W2V (space group C2/m, #12)
functional: vdW-DF3-opt1
volume: 14.9 Å³/atom

SnCdSb2 (space group I-42d, #122), -1.2% biaxial strain in the (100) plane
functional: r²SCAN
volume: 34.6 Å³/atom

NbTiSi4 (space group Amm2)
functional: TM
volume: 14.2 Å³/atom

GaAl2BN4 (space group I-4)
functional: r²SCAN
volume: 9.4 Å³/atom

CrVB4 (space group Pmmm, #47)
functional: MACE-MPA-0 (machine-learned potential)
volume: 7.6 Å³/atom

Cu2CdSnSe3Te (space group Cm)
functional: PET-OMAD-S+D3(BJ) (machine-learned potential)
volume: 24.4 Å³/atom

lithium oxide (space group Pnma, #62), -0.5% uniaxial strain along [010]
functional: rigid-ion Morse (force field)
volume: 7.7 Å³/atom
expt.: unstrained Li2O (Fm-3m): volume 8.26 Å³/atom (diffraction)

ilmenite-type magnesium metasilicate
functional: rigid-ion Morse (force field)
volume: 9.3 Å³/atom
expt.: volume 8.75 Å³/atom (diffraction)

ZnZr4C2Sb (space group P-6m2, #187)
functional: MACE-MPA-0 (machine-learned potential)
volume: 17.5 Å³/atom

AuHf4C2S (space group P-6m2, #187)
functional: HSE
volume: 15.7 Å³/atom

SiGeO4 (space group P1)
functional: r²SCAN
volume: 13.0 Å³/atom

hcp titanium, +1% uniaxial strain along [0001]
functional: LDA
volume: 16.2 Å³/atom
expt.: unstrained Ti (P63/mmc): volume 17.66 Å³/atom (diffraction)

Zn2CdMg3Se6 (space group P1, #1)
functional: r2SCAN+rVV10
volume: 25.1 Å³/atom

Tl2H2TeSe (space group P-1)
functional: r2SCAN+D3(BJ)
volume: 28.1 Å³/atom

Al4P2AsSb (space group Amm2, #38), -0.75% biaxial strain in the (001) plane
functional: N12
volume: 22.2 Å³/atom

Si4Ge3Sn (space group R3m, #160)
functional: PET-OMat-S (machine-learned potential)
volume: 23.3 Å³/atom

Pd3TeSe (space group R3, #146)
functional: optB88-vdW
volume: 20.5 Å³/atom

Hg2SeTe (space group Pmmn, #59)
functional: r²SCAN
volume: 26.1 Å³/atom

HfTiSi (space group I4/mmm)
functional: GGA-PBEsol
volume: 16.7 Å³/atom

yttrium platinum antimonide (space group F-43m, #216)
functional: LDA
volume: 22.6 Å³/atom
expt.: volume 23.05 Å³/atom (diffraction)

VRbTe3 (space group C222_1, #20)
functional: HSE
volume: 33.2 Å³/atom

SnCdS2 (space group P4/mmm, #123)
functional: GGA-PBEsol
volume: 21.4 Å³/atom

CsRbAsBr5 (space group Imm2)
functional: r2SCAN+D3(BJ)
volume: 37.3 Å³/atom

W2ZrTa3 (space group P4/mmm, #123)
functional: GGA-PBEsol
volume: 17.6 Å³/atom